Computed values

formula & symmetry & system & method & calculated band gap [eV] & experiment \\
\hline
MgSeO4 & Cmcm & - & GGA-PBEsol & 3.1 & - \\
2H-ZnS & - & under biaxial strain of +1% in the (10-10) plane & MS2 & 2.5 & unstrained ZnS (2H, P63mc): band gap = 3.91 eV (2 K, gap at Gamma) \\
Ba6Bi2SbBr3 & C2/m & - & HSE & 1.4 & - \\
Y2ZnGeN4 & I-4 & - & HSE & 3.3 & - \\
SnSTe & P2_1/c & - & DD-r2SCANH & 2.0 & - \\
NbRe3 & P42/mmc & - & r2SCAN+SOC & 0.0 & - \\
Li2TiF6 & P-31m & - & TASK & 5.9 & - \\
Sr2AlNbO6 & Fm-3m & ε_[110] = +0.8%, uniaxial & DD-PBE0 & 5.1 & - \\
Rb2HgGeSe4 & I-42m & under biaxial strain of -1% in the (100) plane & LDA & 1.5 & - \\
Cd2HgS2Te & Cm & - & M08-HX & 3.2 & - \\
NbGaF6 & P312 & - & HSE03 & 3.8 & - \\
Sr2CdSb2 & Cmc2_1 & ε_[001] = -0.5%, uniaxial & revM11 & 5.1 & - \\
ordered Hf0.5Ti0.5Nb4 & Cmmm & under biaxial strain of +4.5% in the (010) plane & rev-vdW-DF2 & 0.0 & - \\
ScGaAl2N4 & Pmm2 & +3% biaxial strain in the (001) plane & HSE & 3.8 & - \\
Ti2CrN & P-3m1 & - & HSE & 0.0 & - \\
AgGaGeSeS3 & P1 & on the lattice of NaGaGeSeS3 & r2SCANh & 2.5 & - \\
Ga2AlBP4 & R3m & in the unit cell of Ga2AlBAs4 & r2SCAN0+SOC & 2.2 & - \\
face-centered cubic Au & - & ε_[001] = -3%, uniaxial & HSE & 0.0 & unstrained Au (Fm-3m): band gap = 0 eV (a metal, no gap) \\
ordered In0.75Al0.25Sb0.25P0.75 & Pm & - & LDA & 0.0 & - \\
MoN & P6_3/mmc & ε_[0001] = +0.75%, uniaxial & HSE12 & 0.0 & unstrained MoN (phase not stated): band gap = 0 eV (a metal, no gap) \\
La3P2Se & Immm & in the unit cell of La3P2S & HSE & 0.0 & - \\
TaSe2 & R-3m & ε_[11-20] = -2.25%, uniaxial & HSE06+D3(BJ) & 0.0 & unstrained TaSe2 (P63/mmc): band gap = 0 eV (a metal, no gap) \\
ordered CrGeS0.5Te1.5 & R3m & - & optB88-vdW & 0.0 & - \\
Be3Zn2SeTe4 & R3m & - & HISS+SOC & 2.2 & - \\